Calculated properties

Al5Ga3N8 [C222, #21] by PET-OMat-S (machine-learned potential) → volume 8.9 A^3/atom
Fe3Pt12Al [P4/mmm, #123], +0.75% biaxial strain parallel to (001) by r2SCAN → density of states within about 0.4 eV of the Fermi energy 0.666 states/eV per atom, degree of spin polarisation around EF -1.72 %, maximum local spin moment 3.553 Bohr magnetons
In2Si2O7 [P21/m, #11], [100] axis strained uniaxially by +0.75% by PET-OMat-S (machine-learned potential) → volume 12.3 A^3/atom; vs measured: unstrained In2Si2O7 (C2/m): volume = 11.89 Å³/atom (300 K, diffraction)
Ge2SeTe [Pmn21, #31] by r²SCAN+rVV10 → volume 26.1 A^3/atom
γ-Ba4Ta2O9 [P63/m, #176], at 4 gigapascals by optPBE-vdW (remark: doubtful) → me* 1.11 m0
ZrTaAu8 [P4/m, #83] by PBEsol → density of states within about 0.2 eV of the Fermi energy 0.581 states/eV per atom
AgCd2InSe4 [I-42m, #121] by r2SCAN → incompressibility 52 GPa
Sr2FeWSe6 [Fm-3m, #225] by LDA (VWN) → density of states within about 0.2 eV of the Fermi energy 0.823 states/eV per atom, degree of spin polarisation around EF -10.77 %, maximum local spin moment 2.872 Bohr magnetons